Li2Ni5Si3 [#166]
functional: r2SCAN meta-GGA
shear modulus: 71 GPa
Young's modulus: 187 GPa

magnesium tetraphosphide [#14]
functional: r²SCANh
net moment: 0.00 μB per atom

V2Pb15S3 [#164]
functional: GGA-PBEsol
largest atomic moment: 1.58 μB
magnetisation: 0.00 T
size of the spin polarisation at Fermi level: 0.0 %
lead of parallel spins over the best other order: -63 meV per magnetic atom

Rb2WBr6 [#139]
functional: r2SCAN meta-GGA
calculated band gap: 0.22 eV

Zn2GaAsTe2 [#31]
functional: HSE06 hybrid DFT
calculated least direct gap: 1.58 eV

cobalt [#164]
functional: r2SCAN meta-GGA
energy of formation: 0.02 eV per atom
measured: Co (β, fcc, Fm-3m): formation enthalpy = 0.11 kcal/mol (298 K, relative to hexagonal α-Co)

GdYb2SnN [#123]
functional: r2SCAN meta-GGA
net moment: 0.00 μB per atom

SrZrN2 [#166]
functional: GGA-PBE
net moment: 0.00 μB per atom

Ti4MnSi3 [#140]
functional: r2SCAN meta-GGA
largest atomic moment: 2.63 μB
magnetisation: 0.00 T
size of the spin polarisation at Fermi level: 0.0 %
lead of parallel spins over the best other order: -18 meV per magnetic atom

CsCuCd2Se3 [#131]
functional: HSE06 hybrid DFT
calculated least direct gap: 0.79 eV
density: 5.38 g/cm³

LaAuSn [#216]
functional: r2SCAN meta-GGA
density: 8.93 g/cm³
energy above competing phases: -78 meV/atom
cohesive energy: 4.47 eV/atom

LiThAsTe [#160]
functional: r²SCAN+rVV10
energy of formation: -1.28 eV per atom

vanadium(V) oxide [#80], without spin polarization
functional: r2SCAN meta-GGA
density: 1.85 g/cm³
cohesive energy: 5.78 eV/atom
measured: V2O5 (Pmmn): cohesive energy = 5.56 eV per atom; V2O5 (shcherbinaite, Pmmn): density = 3.36 g/cm³ (synthetic)

Au3BO3 [#167]
functional: r2SCAN meta-GGA
volume: 14.5 Å³ per atom

LuFe2O4 [#166]
functional: r²SCAN+U+rVV10
net moment: 0.00 μB per atom
measured: net moment = 0.414 μB/atom (a saturated moment, from the magnetisation)

Cs2CrP2 [#84]
functional: r²SCAN+rVV10
calculated band gap: 0.34 eV

Ba3LaCu3O8 [I4mm]
functional: r2SCAN meta-GGA
density: 6.25 g/cm³
energy above competing phases: 51 meV/atom
cohesive energy: 5.05 eV/atom
states at Fermi level: 0.34 per eV per atom

SmIr2P2 [#152]
functional: r2SCAN meta-GGA
energy of formation: -1.08 eV per atom

Pd5PtCu2 [#129]
functional: r2SCAN meta-GGA
volume: 14.2 Å³ per atom

Li4Fe4N5 [#119]
functional: r2SCAN meta-GGA
density: 4.25 g/cm³
energy above competing phases: 103 meV/atom
cohesive energy: 4.06 eV/atom
states at Fermi level: 0.26 per eV per atom

TlAgF2 [#123]
functional: r2SCAN meta-GGA
net moment: 0.00 μB per atom

Li13Mg2Si3 [#191]
functional: GGA-PBE
energy of formation: -0.19 eV per atom

Ni6BAs2 [#189]
functional: r2SCAN meta-GGA
volume: 10.8 Å³ per atom

MgCoO2 [R-3m]
functional: r²SCAN+U
volume: 9.5 Å³ per atom